Calculated properties

At the PBE0@PBE level, germanium difluoride (GeF2) (Pnma) ((001) plane strained biaxially by -0.75%) shows a theoretical band gap of 5.97 eV.
According to DFT-PBEsol, gadolinium cuprate (Gd2CuO4) (I4/mmm) has a length of lattice vector a of 3.858 Å, a c lattice constant of 11.78 Å, a ρ of 8.371 g/cm³ and a mean nearest-neighbour (NN) spacing of 2.118 Å. Experiment gives it a = 3.892, c = 11.878 Å (295 K, X-ray diffraction).
According to DFT-PBEsol, Sr2ZrRuO6 (P4/mmm) (-0.5% strain applied along the [001] axis) (remark: doubtful) has a total magnetic moment per atom of 0.05 μ_B/atom.
At the DFT (LDA) level, hexagonal diamond silicon (+0.5% strain applied along the [1-100] axis) (remark: without LO-TO splitting) shows a highest optical phonon frequency at Γ of 514 cm⁻¹. When unstrained Si (4-layer polytype, P63/mmc) is measured, the highest zone-centre phonon is 516 cm⁻¹ (powder, Raman at room temperature).